Q: What does HSE06 hybrid DFT give for Ag2 Cd1 S1 Se3 Si1 in Cm?
A: The formation energy from the elements is -0.49 eV atom⁻¹.

Task: estimate the r2SCAN meta-GGA result for Li3 O1 P1 S3 in Cm.
Answer: formation energy from the elements -1.44 eV atom⁻¹

Task: estimate the r2SCAN meta-GGA result for Fr2 Mg1 S2 in Ibam.
Answer: formation energy from the elements -1.46 eV atom⁻¹

Q: What does DFT (PBEsol) give for Ba2 Ga1 Se1 in Cmcm?
A: The formation energy from the elements is -1.17 eV atom⁻¹.

Q: What does DFT (PBEsol) give for TaAuAl in P4/nmm?
A: The formation energy from the elements is -0.26 eV atom⁻¹.

Task: estimate the r2SCAN meta-GGA result for Pb2Zr3O8 in C2/m.
Answer: formation energy from the elements -2.89 eV atom⁻¹

Task: estimate the PET-OMat-S (machine-learned potential) result for Mo3 Nb1 Ta2 in P4/mmm.
Answer: formation energy from the elements -0.15 eV atom⁻¹

Q: What does WC give for NbNO in C2/m (remark: doubtful: it includes the strain energy of another functional's geometry)?
A: The formation energy from the elements is -1.81 eV atom⁻¹.

Task: estimate the r2SCAN meta-GGA result for Al3 Pt2 in P-3m1.
Answer: formation energy from the elements -1.10 eV atom⁻¹
Measurements on Al3 Pt2 (P-3m1) find a formation enthalpy of -475 kJ/mol, or -0.9846 eV/atom (quoted from the de Boer and Pretorius compilations).

Q: What does SCAN give for β-Mn-type Mo<sub>3</sub>Al<sub>2</sub>C (remark: doubtful: it includes the strain energy of another functional's geometry)?
A: The formation energy from the elements is -0.20 eV atom⁻¹.

Q: What does r2SCAN meta-GGA give for Mg12Zn2InGa3 in P-6?
A: The formation energy from the elements is -0.12 eV atom⁻¹.

Q: What does r2SCAN meta-GGA give for S1 Sc1 Se1 in P2<sub>1</sub>?
A: The formation energy from the elements is -1.68 eV atom⁻¹.

Q: What does r2SCAN meta-GGA give for AgTeF6 in Fm-3m?
A: The formation energy from the elements is -1.90 eV atom⁻¹.

Task: estimate the PET-OMat-S (machine-learned potential) result for Ga2 Pd1 Sr1 Zn1 in I-4m2.
Answer: formation energy from the elements -0.52 eV atom⁻¹

Q: What does HSE06 hybrid DFT give for Ni1 Pt2 Ti3 in P2<sub>1</sub>/m (remark: doubtful: it includes the strain energy of another functional's geometry)?
A: The formation energy from the elements is -0.82 eV atom⁻¹.

Q: What does DFT-LDA give for ZrTi2Mn in P4/mmm (remark: doubtful: it includes the strain energy of another functional's geometry)?
A: The formation energy from the elements is -0.10 eV atom⁻¹.

Q: What does BEEF-vdW give for Ca1 Ge4 In1 La3 Sn1 in Pm?
A: The formation energy from the elements is -0.72 eV atom⁻¹.

Task: estimate the HSE06 hybrid DFT result for C1 P1 Sc3 in Cmcm (remark: doubtful: it includes the strain energy of another functional's geometry).
Answer: formation energy from the elements -1.05 eV atom⁻¹

Q: What does DFT-LDA give for Pt4Cu in I4/m (remark: doubtful: it includes the strain energy of another functional's geometry)?
A: The formation energy from the elements is -0.05 eV atom⁻¹.

Task: estimate the r2SCAN meta-GGA result for Co1 Ni2 Se4 in C2/m.
Answer: formation energy from the elements -0.29 eV atom⁻¹

Task: estimate the BEEF-vdW result for O3 Sr2 Zn1 in C2/c (remark: doubtful: it includes the strain energy of another functional's geometry).
Answer: formation energy from the elements -2.38 eV atom⁻¹

Q: What does DFT-LDA give for As1 P2 Sr1 in Cm?
A: The formation energy from the elements is -0.67 eV atom⁻¹.

Q: What does HSE06 hybrid DFT give for Ni2 Sb1 Sn1 in Pmmn (remark: doubtful: it includes the strain energy of another functional's geometry)?
A: The formation energy from the elements is -0.33 eV atom⁻¹.

Q: What does BLYP give for In1 Pd4 Sr1 in F-43m (remark: doubtful: it includes the strain energy of another functional's geometry)?
A: The formation energy from the elements is -0.50 eV atom⁻¹.

Task: estimate the DFT-LDA result for Al1 Ga3 Zr3 in C2/m (remark: doubtful: it includes the strain energy of another functional's geometry).
Answer: formation energy from the elements -0.65 eV atom⁻¹

Q: What does TM give for Co4 Rh4 Ru1 in Cm (remark: doubtful: it includes the strain energy of another functional's geometry)?
A: The formation energy from the elements is 0.11 eV atom⁻¹.

Q: What does SOGGA give for a 2D form of Co1 Mn1 Ni1 Se3 in P2<sub>1</sub>/m (1L) (remark: doubtful: it includes the strain energy of another functional's geometry)?
A: The formation energy from the elements is -0.27 eV atom⁻¹.

Task: estimate the DFT (PBEsol) result for Al2 As6 Ga1 In3 in Cm.
Answer: formation energy from the elements -0.28 eV atom⁻¹

Task: estimate the r2SCAN meta-GGA result for Ag3 Co1 Ti4 in C222.
Answer: formation energy from the elements 0.17 eV atom⁻¹

Task: estimate the r2SCAN meta-GGA result for S3 Se1 W2 in P2/m (remark: doubtful: it includes the strain energy of another functional's geometry).
Answer: formation energy from the elements -0.82 eV atom⁻¹

Q: What does PET-OMat-S (machine-learned potential) give for Pb4 Se4 Sn1 Te1 in Cm?
A: The formation energy from the elements is -0.51 eV atom⁻¹.

Task: estimate the HSE06 hybrid DFT result for Au3 Pt1 in Pmmm (remark: doubtful: it includes the strain energy of another functional's geometry).
Answer: formation energy from the elements 0.02 eV atom⁻¹